r2SCAN+SOC predicts that the (100) surface of TaW4 (I4/m) (7.1 Å film) has a density of states within about 0.2 eV of the Fermi level of 0.762 states/eV per atom.
GGA-PBEsol predicts that Fe3Sn (P63/mmc) has a net moment of 1.6 μB per atom. Measurements on Fe3Sn (P63/mmc) find a net moment of 1.7 μB/atom (at 2 K, by SQUID magnetometry, on a single crystal).
LDA predicts that P substituting for Te in Rb4HfTe4 (I-42m) (1 in 16) has a net spin moment of the cell of 1 μB and a largest spin moment on one atom of 0.644 μB.
GGA-PBEsol predicts that Hf substituting for Nb in Mg2ScNbO6 (R3) (1 in 4) has a substitution energy of 0.7 eV.
HSE predicts that a Pd8Au2Te(110) slab (C2/m) (3.9 Å film) has a theoretical band gap of 0.0 eV.
HSE predicts that a LuNi(010) slab (Pnma) (6.0 Å film) has a density of states within about 0.2 eV of the Fermi level of 0.369 states/eV per atom.
optB88-vdW gives MoSi2C3 (P63mc) a density of states within about 0.4 eV of the Fermi level of 0.314 states/eV per atom.
rMS-RPBEl gives the (0001) surface of Sc2Pd2Sn (R-3m) (9.8 Å film) a density of states within about 0.2 eV of the Fermi level of 0.739 states/eV per atom.
GGA-PBEsol predicts that V substituting for Ta in Hf2Ta2CN3 (P-3m1) (1 in 8) has a density of states within about 0.4 eV of the Fermi level of 0.328 states/eV per atom.
r²SCAN predicts that N substituting for O (site 1 of 2) in LuH2O2Cl (Pnma) (1 in 16) (remark: doubtful: the result may have an error that comes from the set-up or the analysis) has a largest spin moment on one atom of 0.267 μB.
HSE predicts that the (101) surface of U2N2Te (I4/mmm) (3.7 Å film) (remark: doubtful: it includes the strain energy of another functional's geometry) has a surface energy of 0.9 J/m².
r²SCAN predicts that Ta3Ti3In2 (I4mm) has a density of states within about 0.4 eV of the Fermi level of 0.947 states/eV per atom and an energy of mixing from Ti3In and Ta3In in the P4/mmm structure of 89.05 meV/atom.
GGA-PBEsol predicts that a Pt3GeBi5(10-10) slab (P31m) (17.1 Å film) has a theoretical band gap of 0.0 eV.
GGA-PBEsol gives the (11-20) surface of ZrFeSb (P63mc) (10.8 Å film) (remark: doubtful) a density of states within about 0.2 eV of the Fermi level of 0.876 states/eV per atom, a spin polarisation near the Fermi level of -19.22 % and a largest spin moment on one atom of 2.109 μB.
r²SCAN gives an ordered WGe0.5Si1.5(010) slab (P21/m) (9.1 Å film) (remark: doubtful) a density of states within about 0.2 eV of the Fermi level of 0.484 states/eV per atom.
r²SCAN predicts that a SrNi4P2(001) slab (P42/mnm) (3.5 Å film) has a surface energy of 1.2 J/m².
r2SCAN+rVV10 gives neutral Fe in an interstitial position in silicon dioxide (SiO2) (P1) (48-atom cell, O-rich) a defect formation energy of 4.4 eV.
MACE-MPA-0 (machine-learned potential) gives ZrCu2Sn (P63/mmc) a lowest optical phonon at the zone centre (negative if imaginary) of 85.28 cm⁻¹.
LDA predicts that IrPtGe (F-43m) has a density of states within about 0.4 eV of the Fermi level of 0.333 states/eV per atom.
HSE predicts that Rb6Li2Ag4BiSb3 (Cm) has an energy of formation of -0.4 eV per atom.
r²SCAN gives As substituting for S in Cu2ZnSiS2Se2 (C2) (1 in 8) a theoretical widest gap near the Fermi level of 0.858 eV and a theoretical gap between filled and empty levels of 0.000 eV.
HSE predicts that a Ga6P5Sb(010) slab (Cm) (11.7 Å film) has a theoretical band gap of 1.1 eV.
r²SCAN gives Cd substituting for Ga in GaSn2Sb (I-42d) (1 in 8) a lattice constant a of 6.361 Å, a lattice constant c of 12.92 Å, a mean distance from the doped site to its 4 nearest neighbours of 2.754 Å and a change in volume per atom of 1.046 %.
MACE-MPA-0 (machine-learned potential) gives a neutral W vacancy (site 1 of 2) in NbW2MoS8 (Pmm2) (24-atom cell, from the pure elements) (remark: doubtful: it includes the strain energy of another functional's geometry) a defect formation energy of 4.4 eV.